First-principles data

| compound | symmetry | case | measured | functional | remark | result |
|---|---|---|---|---|---|---|
| orthorhombic BiLi₂Rb₄Sb | Amm2 | [001] axis strained uniaxially by +1.5% | - | DFT-r2SCAN | - | strain energy 0.471 meV atom⁻¹; uniaxial stress σ (positive in tension) 0.248 GPa |
| tetragonal NRuTa | P4/nmm | - | - | DFT (LDA) | - | ΔEf -0.8 eV/atom |
| trigonal As₂BGa | P3m1 | +2.4% (0001) biaxial strain | - | DFT-HSE06 | - | computed lowest direct band-gap energy E_dir 0.655 eV |
| tetragonal BaZn | P4/mmm | - | - | BEEF-vdW | - | computed VBM–CBM gap 0.0 eV |
| cubic Ca₆Mg₂O | Fm3̄m | - | - | DFT-HSE06 | doubtful: it includes the strain energy of another functional's geometry | ΔEf -0.6 eV/atom |
| monoclinic Ag₂S₃Sc₂Se | C2 | - | - | DFT-PBEsol | - | ΔEf -1.1 eV/atom |
| trigonal AlO₃Pb | P3̄1m | [112̄0] axis strained uniaxially by +0.5% | - | DFT-HSE06 | - | volume 15 A^3/atom |
| tetragonal CaIr₂Zr | P4/mmm | -1.5% (001) biaxial strain | - | DFT-PBEsol | without LO-TO splitting | highest Γ-point phonon frequency 257 cm^-1 |
| orthorhombic HfN₂Ti₃Zr₄ | Fmmm | - | - | HSE03 | - | computed VBM–CBM gap 0.0 eV |
| trigonal GePb₂SSe₅ | P3m1 | using the Sn₂GeSSe₅ cell parameters | - | DFT (LDA) | - | density of electronic states g(E) within roughly 0.2 eV on either side of the Fermi level 0.590 states/eV per atom |
| rhombohedral Hg₂Pb₃SeTe₄ | R3̄m | - | - | MACE-MPA-0 (machine-learned potential) | - | ΔEf -0.3 eV/atom |
| tetragonal GeSi₃ | P4̄m2 | +1.5% (001) biaxial strain | - | DFT-r2SCAN | - | cell parameter a 3.942 Å; c-axis lattice parameter 5.426 Å; theoretical density 3.090 g/cm³; mean nearest-neighbour (NN) spacing 2.385 Å; minimum distance from Si to its nearest neighbors 2.377 Å; longest Si bond length in the first coordination shell 2.409 Å |
| hexagonal GeNi₃Pd₃Si₂ | P6̄ | - | - | LAK | - | ΔEf -0.4 eV/atom |
| hexagonal CuSiY | P6̄2m | - | CuSiY (P63/mmc): volume = 18.49 Å³/atom (diffraction) | PET-OMat-S (machine-learned potential) | - | volume 18 A^3/atom |
| L12 Pd₃Ti | Pm3̄m | -1.5% (111) biaxial strain | - | OFR2 | doubtful: the average over energy may be far from the value at the Fermi level itself, and can even change the other way | density of electronic states g(E) within roughly 0.2 eV on either side of the Fermi level 0.466 states/eV per atom |
| V3S3SeTe2 | Cm | - | - | r2SCAN+D3(BJ) | - | average distance from the V site to its 6 nearest neighbors 2.494 Å |
| monoclinic Si | C2/m | under uniaxial strain of +2% in the [100] direction, other dimensions fixed | unstrained Si (phase not stated): band gap = 1.12 eV (298 K, indirect, bulk) | HLE17 | - | computed VBM–CBM gap 1.2 eV |
| orthorhombic B₂NP | Pmn2₁ | - | - | DFT (LDA) | - | direction-averaged hole mass mh (harmonic mean) 0.383 m₀ |
| IrCu3Al2 | Cmmm | - | - | DFT-PBEsol | - | volume 13 A^3/atom |
| rhombohedral Bi₂NaO₆Sc | R3 | - | - | DFT-r2SCAN | - | frequency of the lowest Γ-point optical mode (negative values denote imaginary frequencies) 110.8 cm^-1 |
| trigonal Al₂AsP | P3m1 | - | - | mBJ | - | computed lowest direct band-gap energy E_dir 2.666 eV |
| RuPt7 | Fm-3m | - | - | DFT-r2SCAN | - | density of electronic states g(E) within roughly 0.2 eV on either side of the Fermi level 1.535 states/eV per atom |
| tetragonal BeGeHgS₄ | I4̄ | - | - | SevenNet-0 (machine-learned potential) | - | ΔEf -0.5 eV/atom |
| hexagonal In₂O₃ | P6₃/mmc | - | In2O3 (Ia-3): formation enthalpy = -927.4 kJ/mol (298 K) | DFT (LDA) | - | ΔEf -1.8 eV/atom |